First-principles data

- HgCd$_{3}$Se$_{4}$ in No. 186: Boltzmann equation in r2SCAN+rVV10 fraction of the phonon thermal conductivity carried by interband tunneling at 300 K (r2SCAN BTE) 10.77 %, ratio of maximum to minimum directional lattice thermal conductivity at 300 K from the Boltzmann transport equation with the r2SCAN functional 1.21, minimum principal component of κ$_{ph}$(300 K) from the BTE at the r²SCAN level 1.10 W/mK, r2SCAN+vdW average phonon linewidth-to-frequency ratio at 300 K 3.1 %, average lattice thermal conductivity at 300 K from the Boltzmann transport equation with r2SCAN 1.18 W/mK
- CdCl$_{2}$ in No. 164: HSE06+D3 calculated smallest direct gap 5.08 eV, crystallographic density D$_{x}$ 4.18 g/cm^3 [experimental value: CdCl2 (R-3m): band gap = 6.4 eV (single crystal, near-normal-incidence reflectance), density = 4.1 g/cm³]
- (Se$_{2}$S$_{2}$)(SO$_{3}$F)$_{2}$ in No. 2: G0W0 with the Bethe-Salpeter equation (from r2SCAN) calculated optical band gap (G0W0-BSE) 2.64 eV, lowest G₀W₀-BSE excitation energy at Q = 0 2.71 eV, calculated exciton binding energy included in the optical gap 0.92 eV
- TlCaTiNbO$_{6}$ in No. 146: r²SCAN calculated VBM–CBM gap 1.60 eV
- LiCoPd2 in P-6m2: r²SCAN E$_{f}$ -0.11 eV per atom
- Cs2ZnSnTe4 in C2/c: r2SCAN+rVV10 E$_{f}$ -0.81 eV per atom
- thoreaulite (SnTa$_{2}$O$_{6}$), wavelength: 532: HSE06 with independent particles, at long wavelengths static refractive index (HSE06, independent-particle approximation) 2.22, static-limit birefringence Δn(0) at the HSE06 independent-particle level 0.130 [experimental value: refractive index = 2.418 (at 589 nm, middle principal value)]
- Ag$_{2}$CuAsS$_{4}$ in No. 82: r²SCAN κ$_{ph}$,a (300 K, r2SCAN BTE) 0.50 W/mK, b-axis lattice thermal conductivity at 300 K from the Boltzmann transport equation with r2SCAN 0.50 W/mK, c-axis phonon thermal conductivity κ$_{ph}$ at T = 300 K (Boltzmann transport equation, r²SCAN meta-GGA) 0.45 W/mK, cutoff MFP giving half of the total lattice thermal conductivity at 300 K by the BTE with the r2SCAN meta-GGA 3.3 nm, lattice contribution to the thermal conductivity at 300 K (directional average, single isotope per element, r2SCAN + BTE) 0.48 W/mK, proportion of heat-carrying phonon scattering due to four-phonon interactions in an r2SCAN BTE calculation at 300 K 35.0 %
- Sb$_{2}$Te$_{3}$ in No. 62: r2SCAN+rVV10 calculated smallest direct gap 0.73 eV
- HfTiAl5Si in Pmm2, spin-orbit: if heavy: the Boltzmann equation for a metal (r2SCAN, scaled by Ziman's formula, with PBEsol's spin-orbit correction) phonon contribution to the resistivity at 77 K from Ziman's formula with the r2SCAN functional and any spin-orbit coupling (SOC) correction 1.32 micro-ohm cm
- Nd2CuO4-type La$_{2}$PdO$_{4}$: r²SCAN cell volume per atom 14.9 Å³/atom [experimental value: volume = 14.82 Å³/atom (diffraction)]
- AgZn2Al in Pmm2: r²SCAN E$_{f}$ 0.01 eV per atom